Simulation summary

| crystal | space group | case | method | remark | ΔE_f [eV/atom] | measured |
|---|---|---|---|---|---|---|
| tetragonal BaAl₂HfO₆ | P4/mmm | - | r²SCAN+rVV10 | doubtful: it includes the strain energy of another functional's geometry | -3.2 | - |
| NaLi2S3 | Amm2 | - | GGA-PBEsol | - | -0.9 | - |
| LiPtGa2 | Fm-3m | - | SevenNet-l3i5 (machine-learned potential) | - | -0.6 | - |
| RbCdBr3 | P63/mmc | - | r²SCAN | - | -1.5 | RbCdBr3 (Pnma): formation enthalpy = -727 kJ/mol (by solution calorimetry) |
| trigonal Ti₃VS₅Se₃ | P3m1 | - | optB86b-vdW | doubtful: it includes the strain energy of another functional's geometry | -1.1 | - |
| hexagonal GeSb₄Te₇ | - | - | LDA | - | -0.1 | formation enthalpy = -135.32 kJ/mol (layered tetradymite-like, 298 K, silver-saturated, extrapolated from 455-505 K, EMF of galvanic cells) |
| 4H-ZnS | - | initially P63mc, polymorph 2 | LDA | doubtful: it includes the strain energy of another functional's geometry | -0.9 | ZnS (phase not stated): formation enthalpy = -206 kJ/mol, or -1.07 eV/atom (298 K) |
| CdMnS2 | P3m1 | - | GGA-PBE | not the ground state | -0.6 | - |
| rhombohedral La₅LuO₉ | R3 | - | MACE-MPA-0 (machine-learned potential) | - | -3.6 | - |
| rhombohedral ordered GaP₀.₄As₀.₄Sb₀.₂ | R3m | - | GGA-PBE | doubtful: it includes the strain energy of another functional's geometry | -0.3 | - |
| MnZn3 | P63/mmc | - | LDA | - | 0.0 | - |
| rhombohedral LaAgO₃ | R3̄c | starting from the R3̄c structure | revPBE | - | -1.6 | - |
| FeCoPt | C2/m | - | LDA | doubtful: it includes the strain energy of another functional's geometry | 0.0 | - |
| SnGeSi | Cm | - | GGA-PBE | - | 0.1 | - |
| monoclinic HfTi₂SiO₈ | C2/m | - | vdW-DF-C09 | doubtful: it includes the strain energy of another functional's geometry | -3.3 | - |
| spinel MnIn₂O₄ | - | - | GGA-PBEsol | - | -1.6 | - |
| tetragonal SrAl₂HfO₆ | I4̄2m | - | MS2 | doubtful: it includes the strain energy of another functional's geometry | -3.1 | - |
| tetragonal Ti₄CoSi | P4/mcc | - | GGA-PBE | - | -0.4 | - |
| trigonal TiSn₃S₇Se | P3m1 | - | PET-MAD-S 1.6+D3(BJ) (machine-learned potential) | - | -0.8 | - |
| hexagonal Sr₂Ag₂CTe | P6̄m2 | - | GGA-PBE | - | 0.0 | - |
| LiCaCoF6 | Cc | - | PBE+U | - | -3.1 | - |
| tetragonal YMoSi | P4/nmm | - | RPBE | - | -0.5 | - |
| rhombohedral B₃Al₂P₅ | R3m | - | PET-MAD-S 1.6 (machine-learned potential) | - | -0.3 | - |
| monoclinic CrVTe₄ | P2/m | - | LDA | doubtful: it includes the strain energy of another functional's geometry | -0.2 | - |